Calculated properties

Crystal	Symmetry	Method	Result	experimental value
C18H38Cl4CrO4Zn2	P-1	HSE06	theoretical direct gap E_g^dir 3.64 eV	-
MgS	P6_3mc, no. 186	HSE06	theoretical direct gap E_g^dir 4.53 eV; theoretical band gap including spin-orbit coupling 4.52 eV	-
Rh2PdZn4	I4/mmm, no. 139	r2SCAN	bulk modulus B_0 154 GPa	-
C8H8I2	P2_1/c, no. 14	r²SCAN+rVV10	V/N 13 Å3/atom	volume 12.92 Å³/atom (89 K, diffraction)
Zr4SnC2	Cmcm, no. 63	r2SCAN	optical reflectivity R at 450 nm 46 %; optical reflectivity R at 550 nm 44 %; optical reflectivity R at 633 nm 43 %; optical reflectivity R at 650 nm 43 %	-
Rh3SnB	I4/mcm, no. 140	r2SCAN	unscreened free-electron (Drude) plasma energy 2.24 eV; smallest principal Drude plasma energy ħω_p 1.70 eV; lowest-energy plasmon 15.61 eV; solar absorptivity of the opaque material 47 %; fraction of daylight transmitted by a 10-nm-thick film 25 %; spectral width of the indefinite-permittivity range 0.00 eV	-
Hf2ZrSe	Cmcm, no. 63	r2SCAN	density of states at the Fermi energy including spin-orbit interaction 0.49 per eV per atom	-
Li5MnBr8	Cmmm, no. 65	HSE06	magnitude of the largest Mn magnetic moment within atomic spheres 4.01 Bohr magnetons	-
Ba2CuSbO6	I4/mmm, no. 139	r2SCAN	principal EFG component V_zz at the Ba site 1.37 ×10²¹ V/m²; η of the EFG at Ba 0.00; magnitude of C_Q(Ba) 7.80 MHz; highest Ba NQR frequency 3.90 MHz; principal EFG component V_zz at the Cu site -17.8 ×10²¹ V/m²; η of the EFG at Cu 0.00	-
Zn2InGa6	P4/mmm	r2SCAN	interband contribution to ε_2 at 0.5 eV 188; interband contribution to ε_2 at 0.75 eV 116; interband contribution to ε_2 at 1 eV 77; interband contribution to ε_2 at 1.25 eV 58; interband contribution to ε_2 at 1.5 eV 43; interband contribution to ε_2 at 2 eV 21	-
Au4ZnAl2	Pbam	r2SCAN	Re ε_r at 633 nm wavelength -7.9; imaginary part of the dielectric function at 633 nm 19	-
Zr9C4O2	P-3c1, no. 165	r2SCAN	average Zr Bader charge 1.33 e; average C Bader charge -2.24 e; average O Bader charge -1.50 e	-